DFT results

Formula & Symmetry & System & experimental value & Functional & Remark & Result \\
\hline
Mg2ZnSi3N6 & Cm & - & - & DFT (r2SCAN) & - & formation energy -0.88 eV/atom \\
Zr$_2$O$_2$TeS & #4 & - & - & HSE06+D3(BJ) & - & calculated widest gap near the Fermi level 2.476 eV; calculated gap between filled and empty levels 2.476 eV \\
LaMnSi2 & Cmcm & (001) surface, 8.1 Å film & - & RPBE & - & net magnetic moment 0.62 μB/atom \\
LiAgTaNbTe$_6$ & #8 & - & - & PET-OMat-S (machine-learned potential) & - & shear modulus (Hill average) 16.38 GPa; Young's modulus (Hill average) 43.51 GPa; highest zone-centre vibration of the computed cell 384.5 cm⁻¹; energy of mixing from LiAgTa2Te6 and LiAgNb2Te6 in the C2/m structure -0.894 meV/atom \\
HfSiC2 & P3m1 & Sb substituting for Si (site 2 of 2), 1 in 8 & - & DFT-PBE & - & net spin moment of the cell 1.007 μB; largest spin moment on one atom 0.081 μB \\
ordered Sn$_{0.1}$Si$_{0.4}$Ge$_{0.5}$ & #44 & $\mathrm{Sn_{Ge}}$ (q = 0) defect (site 1 of 5), supercell of 30 atoms & - & DFT (LDA) & - & calculated gap between filled and empty levels 0.072 eV \\
β-tin-type InSb & I-4m2 & (100) surface, 5.8 Å film & - & DFT (LDA) & doubtful: it includes the strain energy of another functional's geometry & surface energy 0.37 J/m2 \\
bcc elemental barium & - & - & volume = 62.50 Å³/atom (5 K, diffraction) & DFT (LDA) & - & volume 54.3 Å³/atom \\
Bi$_2$Sb$_2$Se$_3$Te$_3$ & #12 & atomically thin sheet, 1-layer & - & r²SCAN+D4 & doubtful: it includes the strain energy of another functional's geometry & cleavage energy 0.22 J/m2 \\
lithium hydride (LiH) & #139 & $\mathrm{Pb_{Li}}$ defect, biaxial ε$_∥$ = -1% on (001), doping level 1/27 & - & DFT-PBEsol & - & lattice constant a 2.781 Å; lattice constant c 4.230 Å; mean distance from the doped site to its 6 nearest neighbours 2.313 Å; change in volume per atom 6.243 % \\
Sb$_4$As$_3$Br$_3$ & #12 & atomically thin sheet, 1-layer & - & PET-OMAD-S (machine-learned potential) & doubtful: it includes the strain energy of another functional's geometry & formation energy -0.16 eV/atom \\
trigonal platinum dibismuthide & #157 & (10-10) surface plane, film thickness 17.3 Å & - & DFT-PBE & - & surface energy 0.66 J/m2 \\
cubic CsPbCl3 & Pm-3m & - & - & DFT-PBE & - & formation energy -1.57 eV/atom \\
PtFeCo$_5$Ni & #71 & - & - & revPBE & doubtful: it includes the strain energy of another functional's geometry & energy of mixing from PtFeNi6 and PtFeCo6 in the Fm-3m structure -0.150 meV/atom \\
WCu & P4/nmm & (100) surface, 7.9 Å film & - & DFT-PBEsol & - & calculated band gap 0.00 eV \\
1H-CaAlSi & - & (11-20) surface plane, film thickness 12.6 Å & - & DFT (r2SCAN) & - & density of states within about 0.2 eV of the Fermi level 0.345 states/eV per atom \\
TaNbAsP & #44 & (010) surface plane, film thickness 6.9 Å & - & optB88-vdW & doubtful: it includes the strain energy of another functional's geometry & surface energy 2.53 J/m2 \\
alumotantite (aluminum orthotantalate) & - & (010) surface plane, film thickness 17.1 Å & - & PBE0@PBE & - & calculated smallest direct gap 5.891 eV \\
MnPtAs & #216 & (110) surface plane, film thickness 10.5 Å & - & DFT-PBEsol & - & mean distance to the nearest neighbour 2.522 Å; distance between the film's outermost nuclei 8.554 Å; shortest distance between two atoms 2.471 Å \\
rock-salt indium mononitride & - & - & - & DFT-PBE & - & density of states within about 0.4 eV of the Fermi level 0.024 states/eV per atom \\
Rb2KAsCl5F & No. 107 & - & - & DFT (r2SCAN) & - & density 2.723 g/cm³; mean distance to the nearest neighbour 2.597 Å; lattice constant a 7.677 Å; lattice constant c 9.960 Å; mean distance from F to its nearest neighbour 1.911 Å; mean distance from Cl to its nearest neighbour 2.518 Å \\
CdHgZn$_3$S$_5$ & #8 & $\mathrm{Vac_{Zn}}$ (q = 0) defect (site 2 of 3), 30-atom supercell, referenced to the pure elements & - & DFT-PBEsol & - & formation energy 3.75 eV \\
Zr$_3$C$_2$N & #71 & - & - & LAK & doubtful: it includes the strain energy of another functional's geometry & formation energy -1.32 eV/atom \\
beta-Sn & I41/amd & (100) surface, 11.6 Å film & - & r²SCAN+SOC & - & density of states within about 0.2 eV of the Fermi level 0.495 states/eV per atom \\